1. InScN₂ [No. 156]: PBE incompressibility 130 GPa
2. Si₂CSn [No. 42], ε_[001] = +2%, uniaxial: rev-vdW-DF2 calculated energy band gap 0.0 eV
3. HInO₂ [No. 31]: PBEsol incompressibility 137 GPa
4. CaAl₂Ge₂ [No. 164]: PBEsol density of states within about 0.2 eV of the Fermi energy 0.121 states/eV per atom, Drude plasma energy ħω_p averaged over directions 2.038 eV, bare in-plane plasma frequency ωp,ab 2.242 eV, mean ρ0 × λ over crystal directions 63.20 10⁻¹⁶ Ω m², basal-plane ρλ 54.50 10⁻¹⁶ Ω m², ρλ figure of merit for c-axis transport 92.83 10⁻¹⁶ Ω m²
5. ZrNbN₂ [No. 187]: PBEsol density of states within about 0.2 eV of the Fermi energy 0.377 states/eV per atom, ⟨vF⟩ 4.322 10⁵ m/s, Drude plasma energy ħω_p averaged over directions 4.288 eV, bare in-plane plasma frequency ωp,ab 3.577 eV, unscreened plasma frequency along c 5.439 eV, mean ρ0 × λ over crystal directions 12.82 10⁻¹⁶ Ω m²
6. wurtzite zinc sulphide, (112̄0)-plane biaxial strain: -1%: rev-vdW-DF2 hole effective mass mh* harmonically averaged over directions 0.438 m₀; vs experiment: unstrained ZnS (P63mc): hole mass 0.49 m_e (in the basal plane, top)
7. ZnO [F-43m], at 12 GPa: HSE06@PBE calculated energy band gap 2.6 eV; vs experiment: ZnO (zinc blende, F-43m) at ambient pressure: band gap 3.27 eV
8. PtCu [No. 187], with the lattice vectors of AlCu: PBEsol (remark: doubtful) density of states within about 0.2 eV of the Fermi energy 0.473 states/eV per atom